Calculated properties

monoclinic La₃O₁₄Ta₂Y₃ [Pm]; DFT-PBE; harmonic average of the effective mass of holes over crystal directions: 1.936 m_e
rhombohedral Al₂LaO₆Y [R32], neutral Va_La, simulation box of 40 atoms; DFT-PBE; average outward displacement of the defect's nearest neighbors: 0.072 Å; largest displacement magnitude among host-lattice atoms: 0.095 Å
HfWO4 [Pmmm], (010) surface, 17.1 Å film; DFT-PBEsol; D(E) averaged from about 0.2 eV below to about 0.2 eV above EF: 0.635 states/eV per atom
(101̄0)-oriented hexagonal AgCl surface [P6₃mc], 14.6 Å slab; HSE06@PBE; IP: 7.48 eV; vs expt.: AgCl (Fm-3m): ionisation energy 6 eV (photoemission threshold)
monoclinic PtSSe₃Sn [Pm], 2D sheet, layer count 1; rev-vdW-DF2 (remark: doubtful); EA: 4.80 eV
ScInN2 [R-3m], neutral Sc vacancy, 28-atom cell; revPBE (remark: doubtful: the moment doesn't fit the electron count, so bands are partly filled on this k-mesh); calculated largest spacing between adjacent energy levels near the Fermi level: 2.257 eV; calculated HOMO-LUMO gap: 0.000 eV
tetragonal CdGaInSe₄ [I4̄]; DFT (r2SCAN); harmonic average of the effective mass of holes over crystal directions: 0.317 m_e
thiospinel Co₂CuS₄; DFT-PBEsol; cell volume per atom: 14.6 Å³ per atom; vs expt.: volume 15.14 Å³/atom (diffraction)
(112̄0)-oriented rhombohedral AlGaSb₂ surface [R3m], 8.7 Å slab; PBE+D3(BJ); calculated direct band gap: 1.007 eV
hexagonal Cl₃CsNi [P6₃/mmc]; DFT-PBE; largest single-site spin moment (m_max): 1.457 μB; vs expt.: ordered moment 1.04 μB (for Ni, neutron scattering)
SnSiO4 [I41/amd], (110) surface, 9.3 Å film; DFT (LDA); EA: 6.76 eV
(112̄0)-oriented hexagonal NNi₃ surface, 9.2 Å slab; DFT-PBEsol (remark: doubtful: it includes the strain energy of another functional's geometry); surface energy: 2.38 J/m2
Ge₂Sb₄Se₃Te₅, neutral Va_Te (site 1 of 5) in a sheet, simulation box of 28 atoms; SCAN (remark: doubtful); IP: 5.63 eV
SnGe [Pmma], neutral Sn vacancy, 32-atom cell, Ge-rich; RPBE+D3 (remark: doubtful: it includes the strain energy of another functional's geometry); formation energy: 1.10 eV
monoclinic Hg₂STe₂Zn [Cm]; PBEsol+D3; elastic Debye temperature θD: 168.4 K
(110)-oriented tetragonal Al₂CoRu surface [P4/mmm], 4.1 Å slab; DFT-PBEsol; D(E) averaged from about 0.2 eV below to about 0.2 eV above EF: 1.460 states/eV per atom
trigonal CHfNW [P3m1]; DFT (r2SCAN); a: 2.987 Å; lattice constant c: 5.789 Å
WSeTe [R3m], sheet, 2 layers; PBE+D3(BJ) (remark: doubtful); EA: 4.48 eV
In3Al2P2As3 [Cm]; hybrid DFT (HSE06); calculated largest spacing between adjacent energy levels near the Fermi level: 1.082 eV; calculated HOMO-LUMO gap: 1.082 eV
2H-PbI2 [P-3m1]; DFT-PBEsol; calculated direct band gap: 2.085 eV; vs expt.: band gap 2.55 eV (2H, single crystal, 4.5 K, extrapolated from n = 2, 3 exciton lines, E perpendicular to c, exciton series limit)
tetragonal GeO₄Si [I4₁md], B_Ge, site fraction 1/6; DFT (LDA) (remark: doubtful); total spin moment per cell: 0.202 μB; largest single-site spin moment (m_max): 0.057 μB
(111)-oriented L12 FePd₃ surface [Pm3̄m], 6.6 Å slab; DFT (r2SCAN); E_vac − EF: 4.93 eV
monoclinic Al₂GaInN₄ [Pm], neutral In_Ga, supercell size: 32 atoms, reference: pure elements; BLYP (remark: doubtful: it includes the strain energy of another functional's geometry); formation energy: 2.02 eV
(100)-oriented orthorhombic Ge₂NiPt surface [Pmn2₁], 5.4 Å slab; DFT-PBEsol; D(E) averaged from about 0.4 eV below to about 0.4 eV above EF: 0.524 states/eV per atom